Simulation summary

TiCoZn (Cmcm)
functional: MACE-MPA-0 (machine-learned potential)
shear modulus (Hill average): 58.37 GPa
Young's modulus (Hill average): 155.5 GPa
Poisson's ratio (Hill average): 0.332
longitudinal speed of sound in a polycrystal: 5.747 km/s
transverse speed of sound in a polycrystal: 2.883 km/s
elastic Debye temperature: 403.6 K

K₂CaSnO₄ (P2/m)
functional: DFT-r2SCAN
calculated band gap: 2.70 eV

YTaAs (I4/mmm), under biaxial strain of +1.5% in the (001) plane
functional: HSEsol
energy relative to the unstrained cell: 7.812 meV/atom
mean in-plane stress, positive in tension: 4.039 GPa

WAuNi2 (I-4m2)
functional: DFT-PBEsol
volume: 13.1 Å³ per atom

Mg₄SSe₂Te (C2/m)
functional: DFT (LDA)
hole mass (harmonic mean over directions): 0.486 m_e

AgCuSb (F4̄3m), under biaxial strain of -3% in the (001) plane
functional: DFT-HSE06
lowest optical phonon at the zone centre (negative if imaginary): 83.75 cm⁻¹

AlP (P4₂/mnm), uniaxial strain ∥ [001]: +3%
functional: GLLB-SC
calculated band gap: 2.62 eV
experiment: unstrained AlP (F-43m): band gap = 2.45 eV (300 K, indirect absorption edge)

ThSi2-type BaGe2 (I41/amd)
functional: DFT-PBEsol
resistivity from phonons at 300 K (in the basal plane): 97.15 μΩ cm
resistivity from phonons at 300 K (along c): 169.5 μΩ cm
electron-phonon coupling constant λ: 0.900
electrons' mean free path at 300 K: 2.948 nm

InRhTe₂ (R3̄m)
functional: DFT-PBEsol
volume: 28.8 Å³ per atom

GaAsSe₄ (P4̄2c)
functional: DFT (LDA)
remark: doubtful: it relaxed to a cell whose proportions differ from the given one's by over 8%
mean electron mass: 0.57 electron masses

ordered Hg₀.₇₅Zn₀.₂₅S (P4̄3m)
functional: HISS
calculated smallest direct gap: 1.430 eV

Sr2ZnTeO6 (C2/m)
functional: SG4
remark: doubtful
hole mass (harmonic mean over directions): 1.238 m_e

Cd₂BeS₂Te (P3m1)
functional: DFT-r2SCAN
energy of formation: -0.57 eV per atom

trigonal Se (P3₁21), under biaxial strain of -2% in the (101̄0) plane
functional: r2SCAN+D4
calculated smallest direct gap: 1.576 eV
experiment: unstrained Se (P3221): smallest direct gap = 1.95 eV (at an unstated temperature)

PtRh₂Al₄ (Cmmm)
functional: DFT-HSE06
density of states within about 0.2 eV of the Fermi level: 0.248 states/eV per atom

CV₂ (P3̄m1), under uniaxial strain of +2.4% in the [112̄0] direction, other dimensions fixed
functional: DFT-r2SCAN
lowest optical phonon at the zone centre (negative if imaginary): 199.3 cm⁻¹

AlN (F4̄3m)
functional: DFT (LDA)
volume: 10.2 Å³ per atom
experiment: AlN (P63mc): volume = 10.43 Å³/atom (diffraction)

Sr₂SbI (R3̄m)
functional: PET-OMAD-S (machine-learned potential)
energy of formation: -1.41 eV per atom

CaScPt₂Ga₂ (P3̄m1)
functional: PET-MAD-S 1.6 (machine-learned potential)
energy of formation: -1.04 eV per atom

TiVGe (P4/nmm)
functional: DFT (LDA)
remark: doubtful: it includes the strain energy of another functional's geometry
energy of formation: -0.63 eV per atom

CS₂ (Cmce), pressurized to 3 GPa
functional: rev-vdW-DF2
remark: without LO-TO splitting
top optical phonon: 1519 cm⁻¹
experiment: CS2 (Cmce) at ambient pressure: highest zone-centre phonon = 1530 cm⁻¹ (ATR infrared)

Mg₂PdNi (P4/mmm)
functional: PET-OMat-S (machine-learned potential)
remark: without LO-TO splitting
top optical phonon: 314 cm⁻¹

HfMoGe (Pnma), under biaxial strain of -0.5% in the (010) plane
functional: DFT-PBEsol
volume: 16.7 Å³ per atom

SnSi2 (I41/amd), +1.6% biaxial strain in the (110) plane, other dimensions held
functional: r2SCAN+SOC
remark: doubtful: the gap is so narrow that the bands may be crossed or inverted
calculated smallest direct gap: 0.140 eV